{"formula": "monoclinic Ra2SrCaBr8", "sg": "C2/m", "case": "+2% uniaxial strain parallel to [010]", "xc": "DFT-r2SCAN", "remark": "without LO-TO splitting", "highest optical phonon frequency at Γ [cm^-1]": 157}
{"formula": "orthorhombic Ga5P3Se3", "sg": "Pmm2", "xc": "DFT-PBEsol", "cell volume per atom [Å³ per atom]": 22}
{"formula": "orthorhombic Sn2Ge2SSe2Te", "sg": "Pmm2", "xc": "DFT-r2SCAN", "cell volume per atom [Å³ per atom]": 26}
{"formula": "orthorhombic germanium", "sg": "Cmmm", "xc": "DFT-HSE06", "cell volume per atom [Å³ per atom]": 19, "measured": "Ge (Fd-3m): volume = 22.64 Å³/atom (298 K, diffraction)"}
{"formula": "orthorhombic MgZn5Se6", "sg": "Pmm2", "xc": "DFT-r2SCAN", "cell volume per atom [Å³ per atom]": 23}
{"formula": "orthorhombic silver(I) oxide", "sg": "Pnma", "xc": "DFT (LDA)", "density of states N(E) averaged over approximately E_F ± 0.4 eV [states/eV per atom]": 0.253}
{"formula": "orthorhombic V2Pt", "sg": "Fmmm", "xc": "DFT (LDA)", "density of states N(E) averaged over approximately E_F ± 0.2 eV [states/eV per atom]": 1.196, "avg. Fermi velocity v_F [10⁵ m/s]": 2.812}
{"formula": "cubic Ag3TlTiS4", "sg": "P-43m", "xc": "DFT-PBEsol", "theoretical energy band gap [eV]": 1.4}